CdSb (space group Pbca), (010) surface, 12.2 Å film by PET-OMAD-S+D3(BJ) (machine-learned potential) -> surface energy γ 0.70 J m-2
ordered Zr<sub>0.5</sub>Ti<sub>0.5</sub>O<sub>2</sub> (space group Pmn2<sub>1</sub>), Al<sub>Ti</sub>, 1 in 4 by PBE -> a-axis length 3.930 Å, lattice parameter b 6.303 Å, lattice constant c 9.210 Å, average nearest-neighbor distance at the 5-coordinate dopant site 1.874 Å, relative change in volume per atom -1.285 %
diiron arsenide (space group P-62m) by PBE -> atomic volume 12.6 Å^3/atom [experiment: Fe2As (P4/nmm): volume 13.10 Å³/atom (diffraction)]
titanium nickelide (space group P4/mmm) by PBEsol -> ρ<sub>0λ</sub> along c 4.931 10⁻¹⁶ Ω m²
magnesium metagermanate (space group C2/m), neutral Ge<sub>Mg</sub>, 30-atom cell, from the pure elements by MACE-MPA-0 (machine-learned potential) -> formation enthalpy 4.15 eV
graphite (carbon) (space group P6<sub>3</sub>/mmc), nanosheet, 1 layer by HSEsol -> calculated E<sub>gap</sub> 0.00 eV [experiment: C (P63/mmc): band gap 0.0 eV (film, 1 layer, electrical transport in field-effect transistors)]
iridium(IV) oxide, thin (001)-oriented layer, about 10 Å thick by PBEsol -> D(E) averaged from about 0.2 eV below to about 0.2 eV above E<sub>F</sub> 0.653 states/eV per atom
Zr<sub>2</sub>TaSi<sub>9</sub>C<sub>12</sub> (space group P31m) by PBEsol -> ΔE<sub>mix</sub> vs. P3m1 TaSi<sub>3</sub>C<sub>4</sub> and P3m1 ZrSi<sub>3</sub>C<sub>4</sub> 0.211 meV/atom
Sc3AlN4 (space group R-3m), (11-20) surface, 7.8 Å film by LDA -> electron affinity (EA) 3.54 eV
TaMo<sub>2</sub> (space group Fmmm) by PBEsol -> a-axis length 3.172 Å, lattice parameter b 4.543 Å, lattice constant c 13.34 Å, calculated density 12.88 g/cm³, average distance from each atom to its closest neighbor 2.702 Å, smallest interatomic separation 2.673 Å
Ba2BiSbO4Cl2 (space group Amm2), neutral Cl vacancy (21-fold site), 30-atom cell, from the pure elements by PBEsol+D3 (remark: doubtful: it includes the strain energy of another functional's geometry) -> formation enthalpy 5.05 eV
ScIn<sub>2</sub>Al<sub>3</sub>N<sub>6</sub> (space group P31m) by PBEsol -> formation energy -0.96 eV/atom
dimagnesium stannide, thin (111)-oriented layer, about 12 Å thick, with In for the outermost Mg by PBE -> average distance from each atom to its closest neighbor 2.974 Å, height difference Δz between the highest and lowest atoms 10.38 Å, distance from a substituent to the closest unsubstituted atom of the slab 3.020 Å
AuGe<sub>2</sub>(311) (space group Fm-3m), 5.6 Å film by PET-MAD-S 1.6 (machine-learned potential) -> surface energy γ 0.68 J m-2
Hf<sub>5</sub>Ga<sub>3</sub> (space group P6<sub>3</sub>/mcm), Ge<sub>Ga</sub>, 8.33% Ge by PBEsol -> D(E) averaged from about 0.4 eV below to about 0.4 eV above E<sub>F</sub> 0.676 states/eV per atom
Sc<sub>3</sub>GaO<sub>6</sub> (space group R-3) by PBEsol -> calculated E<sub>gap</sub> 4.24 eV